{"formula": "Sc3InN4", "sg": "C2/m", "case": "Al substituting for In, 1 in 4", "xc": "PBE0", "calculated widest DOS gap near the Fermi level E_F [eV]": 2.428, "calculated energy gap between occupied and unoccupied states [eV]": 2.428}
{"formula": "Sc2GaAlN4", "sg": "I-4", "case": "neutral Sc vacancy (site 2 of 2), 32-atom cell", "xc": "DFT-PBEsol", "calculated widest DOS gap near the Fermi level E_F [eV]": 1.557, "calculated energy gap between occupied and unoccupied states [eV]": 0.000}
{"formula": "SnGeO4", "sg": "Cmmm", "case": "neutral Sn vacancy, 24-atom cell", "xc": "DFT-PBE", "calculated widest DOS gap near the Fermi level E_F [eV]": 0.662, "calculated energy gap between occupied and unoccupied states [eV]": 0.000}
{"formula": "2H-SnS2", "case": "(0001) biaxial strain, ε_∥ = -1.2%", "experiment": "SnS2 (P-3m1): band gap 2.28 eV (single crystal, p-type, halogen-free vapor transport, 5% excess sulfur)", "xc": "PBE+D3(BJ)", "calculated widest DOS gap near the Fermi level E_F [eV]": 1.450, "calculated energy gap between occupied and unoccupied states [eV]": 1.450}
{"formula": "MoWSSe3", "sg": "P3m1, #156", "case": "neutral W on the Se site (site 2 of 3), 24-site supercell", "xc": "DFT-HSE06", "remark": "doubtful", "calculated widest DOS gap near the Fermi level E_F [eV]": 0.322}
{"formula": "orthorhombic InS", "case": "neutral S interstitial, 32-site supercell", "experiment": "undoped InS (Pnnm): band gap 1.9 eV (single crystal, 300 K, optical measurements)", "xc": "HSE06@PBE", "remark": "doubtful: the k-points may have missed a band edge, or a crossing of bands", "calculated widest DOS gap near the Fermi level E_F [eV]": 1.939, "calculated energy gap between occupied and unoccupied states [eV]": 1.939}
{"formula": "Ti2Sc2O7", "sg": "C2/m, #12", "xc": "PBE+U", "calculated widest DOS gap near the Fermi level E_F [eV]": 3.846, "calculated energy gap between occupied and unoccupied states [eV]": 3.846}
{"formula": "Hf3ZrO8", "sg": "Pmmm, #47", "case": "neutral O monovacancy (site 4 of 4), 24-site supercell", "xc": "PBEsol0", "calculated widest DOS gap near the Fermi level E_F [eV]": 2.997, "calculated energy gap between occupied and unoccupied states [eV]": 2.480}
{"formula": "m-ZrO2", "case": "N on the O site (4-fold site), 1 out of 16", "experiment": "undoped ZrO2 (P21/c): band gap 5.5 eV", "xc": "DFT-PBE", "calculated widest DOS gap near the Fermi level E_F [eV]": 2.789, "calculated energy gap between occupied and unoccupied states [eV]": 0.454}
{"formula": "SnSi3Ge4", "sg": "Pmm2, #25", "xc": "DFT-PBEsol", "calculated widest DOS gap near the Fermi level E_F [eV]": 0.200, "calculated energy gap between occupied and unoccupied states [eV]": 0.200}
{"formula": "SnAl2Ga2O8", "sg": "C2/m, #12", "case": "Cl on the O site (site 2 of 4), with 4.17% chlorine", "xc": "DFT-r2SCAN", "calculated widest DOS gap near the Fermi level E_F [eV]": 3.247, "calculated energy gap between occupied and unoccupied states [eV]": 0.000}
{"formula": "GaIn2P3", "sg": "P3m1, #156", "case": "Cd on the Ga site (site 1 of 2), 1 out of 6", "xc": "vdW-DF-cx", "calculated widest DOS gap near the Fermi level E_F [eV]": 0.560, "calculated energy gap between occupied and unoccupied states [eV]": 0.000}